First-principles data

Crystal & Space group & Case & Theory & Remark & Volume [Å³ per atom] & observed \\
\hline
PdZn & Pmmn & - & DFT (r2SCAN) & - & 14.3 & PdZn (P4/mmm): volume = 14.06 Å³/atom (diffraction) \\
NiBr2 & Pa-3 & - & DFT (PBEsol) & not the ground state; doubtful & 19.1 & NiBr2 (R-3m): volume = 24.21 Å³/atom (diffraction) \\
Pb$_{2}$CdHgSe$_{4}$ & P3m1, #156 & - & hybrid DFT (HSE06) & - & 33.9 & - \\
Fe3Ni2 & P4/mmm & - & DFT (r2SCAN) & - & 11.3 & - \\
RbCaH3 & Pm-3m & +0.8% biaxial strain in the (001) plane & HSE03 & - & 18.8 & unstrained RbCaH3 (Pm-3m): volume = 18.80 Å³/atom (diffraction) \\
TiPt$_{2}$S$_{3}$Se$_{3}$ & P3m1, #156 & ε$_{biax}$ = +0.8% in the (0001) plane & rev-vdW-DF2 & - & 20.4 & - \\
Ru2CuAl6 & C2/c & -0.5% uniaxial strain along [010] & PET-OMat-S (machine-learned potential) & - & 16.7 & - \\
Cs2InSbI6 & Fm-3m & - & MACE-MPA-0 (machine-learned potential) & - & 50.3 & - \\
NaCl-type indium arsenide & - & P = 3 GPa & BLYP & - & 24.6 & InAs (F-43m) at ambient pressure: volume = 27.79 Å³/atom (diffraction) \\
inverse perovskite Sc$_{3}$InN & - & ε$_{biax}$ = +2.4% in the (111) plane & r2SCAN-L & - & 18.3 & unstrained Sc3InN (Pm-3m): volume = 17.60 Å³/atom (diffraction) \\
SrCa3Ni4 & P3m1 & - & DFT (r2SCAN) & - & 25.7 & - \\
Hg$_{4}$MgSe$_{4}$Te & Imm2, #44 & - & DFT (r2SCAN) & - & 30.3 & - \\
HgZn$_{4}$S$_{5}$ & I$\bar{4}$, #82 & - & DFT (PBEsol) & - & 20.3 & - \\
Y$_{5}$Nb$_{2}$O$_{12}$ & C2/m, #12 & - & DFT (PBEsol) & - & 13.2 & - \\
CoPd$_{4}$Ni$_{2}$Cu & P4mm, #99 & ε$_{biax}$ = +2% in the (001) plane & SevenNet-0 (machine-learned potential) & - & 13.5 & - \\
V$_{4}$C$_{2}$InSn & P$\bar{6}$m2, #187 & - & MACE-MPA-0 (machine-learned potential) & - & 13.6 & - \\